orthorhombic NbCoB2 [Pnma, orthorhombic], no spin / r²SCAN / formation energy from the elements -0.6 eV per atom
orthorhombic Ag2NiCl4 [Cmmm, orthorhombic] / the RPA on the spins' coupling (on r2SCAN+U's orbitals) (remark: too small to rank the orders) / energy of antiparallel relative to parallel spins in the random phase approximation 0.0 meV per magnetic atom
palmierite-type Ba3Nb2O8 [R-3m] / HSE / V/N 18 Å³ per atom; vs lab value: volume 17.29 Å³/atom (diffraction)
cubic Sc3TiO6 [Ia-3, cubic] / r²SCAN / calculated lowest direct bandgap 1.00 eV